First-principles data

Ba2Ga2Al2Se5S3 (space group P1) | r2SCAN meta-GGA | average distance between Se and its 2 nearest neighbours: 2.409 Å
GaAl2B2N5 (space group Imm2) | PET-OMAD-S (machine-learned potential) | bulk elastic modulus: 246 GPa
MgCrO4 (space group P21/c) | GAM | ΔE_f: -1.71 eV/atom [experiment: MgCrO4 (phase not stated): formation enthalpy -1342.8 kJ/mol (298 K)]
TiCu2Pt2 (space group I4/mmm) | r2SCAN meta-GGA (remark: without LO-TO splitting) | top zone-centre optical mode: 281 cm^-1
carborundum (space group Cmmm), under 9 GPa | PBEsol+D3(BJ) | softest optical mode frequency at q = 0 (negative if unstable): 203.2 cm^-1
Ba3MoO6 (space group C2/m), +2% biaxial strain parallel to (010), zero out-of-plane strain | GGA-PBEsol (remark: without LO-TO splitting) | top zone-centre optical mode: 723 cm^-1
Ta2MnFeRu4 (space group I4/mmm) | GGA-PBEsol (remark: doubtful: the cell and its end members may not have kept one structure) | mixing enthalpy with respect to P4/mmm TaMnRu2 and P4/mmm TaFeRu2: 21.08 meV per atom
KCuF2 (space group R-3m) | DD-r²SCANH | calculated minimum direct band gap: 7.535 eV
HfGe3Zr4N2 (space group Fmmm) | HSE03 | near-Fermi-level density of states (DOS, window half-width ≈ 0.2 eV): 0.598 states/eV per atom
stannite copper zinc tin selenide, under uniaxial strain of -1.6% in the [110] direction | HISS | calculated E_g: 1.20 eV [experiment: unstrained Cu2ZnSnSe4 (kesterite): band gap 1.0 eV (direct)]
mercury(II) selenide (space group P3221) | HSE06 hybrid DFT | unit cell dimension a: 4.534 Å | unit-cell edge length c: 9.931 Å | volumetric mass density: 7.877 g cm⁻³ [experiment: HgSe (cubic, F-43m): density 8.21 g/cm³ (298 K)]
Cs2AlCl5 (space group P4/mmm) | GGA-PBEsol | ΔE_f: -1.89 eV/atom
Ge2HfO4 (space group P42/mbc) | MACE-MPA-0 (machine-learned potential) | ΔE_f: -2.23 eV/atom
CoPdAg2In (space group P3m1) | HSE06 hybrid DFT (remark: without LO-TO splitting) | top zone-centre optical mode: 212 cm^-1
InAl2N3 (space group P-3m1), under uniaxial strain of +1.6% in the [11-20] direction | HSE12 | calculated minimum direct band gap: 4.478 eV
HfRhPdAg (space group Pmmm) | r2SCAN meta-GGA (remark: without LO-TO splitting) | top zone-centre optical mode: 213 cm^-1
lanthanum oxytelluride (space group I4/mmm), under uniaxial strain of +2.25% in the [110] direction | r2SCAN meta-GGA (remark: without LO-TO splitting) | top zone-centre optical mode: 422 cm^-1
Ba2ZnSeO6 (space group Fm-3m), (001)-plane biaxial strain: -1.2% | HSE06 hybrid DFT | average volume per atom: 12.5 Å³ per atom
V2In (space group I4/mmm), uniaxially strained by +3% along [001], zero transverse strain | r2SCAN meta-GGA | average nearest-neighbor distance ⟨d_NN⟩: 2.642 Å | shortest In nearest-neighbour distance: 2.933 Å | first-shell In bond distance (max.): 3.184 Å
Ta2Ru2PtCo3 (space group C2/m) | r2SCAN meta-GGA | ⟨d_NN⟩ (Pt site, 12-fold coordination): 2.667 Å
RuCu (space group Amm2) | HSE06 hybrid DFT | near-Fermi-level density of states (DOS, window half-width ≈ 0.2 eV): 0.614 states/eV per atom
SrH2SeS (space group P3m1) | DFT-LDA | mixing enthalpy with respect to P-3m1 SrH2S2 and P-3m1 SrH2Se2: 0.940 meV per atom
ordered Sn0.5Ge0.5 (space group Pmma) | r²SCAN+SOC | near-Fermi-level density of states (DOS, window half-width ≈ 0.2 eV): 0.062 states/eV per atom
AgZnAsO4 (space group I-4) | MACE-MPA-0 (machine-learned potential) | bulk elastic modulus: 51 GPa
RbNaBe2P2 (space group P4mm) | MS1 | m_e*: 0.32 mₑ
Y2Ag4GaSi3 (space group Amm2) | MACE-MPA-0 (machine-learned potential) | bulk elastic modulus: 88 GPa
ordered HgS0.5Se0.5 (space group Pmm2) | r2SCAN meta-GGA (remark: without LO-TO splitting) | top zone-centre optical mode: 252 cm^-1
VNb (space group Fd-3m) | AM05 | near-Fermi-level density of states (DOS, window half-width ≈ 0.2 eV): 1.569 states/eV per atom | mean Fermi velocity ⟨v_F⟩: 4.080 10⁵ m/s
In3Al2P2Sb3 (space group R3m), -3% biaxial strain in the (0001) plane | GGA-PBEsol (remark: without LO-TO splitting) | top zone-centre optical mode: 424 cm^-1
MgHgZn2Se4 (space group P-4m2), (001)-plane biaxial strain: -4.5% | PBEsol+D3(BJ) | E(ε) − E(0): 19.05 meV per atom | avg. in-plane stress (+ = tension): -2.942 GPa
zinc carbodiimide (space group I-42d), under 2 GPa | GGA-PBEsol (remark: without LO-TO splitting) | top zone-centre optical mode: 2107 cm^-1
rock-salt HfN (space group Fm-3m), +2.4% uniaxial strain along [111] | HISS+SOC | average volume per atom: 11.6 Å³ per atom [experiment: unstrained HfN (Fm-3m): volume 11.53 Å³/atom (diffraction)]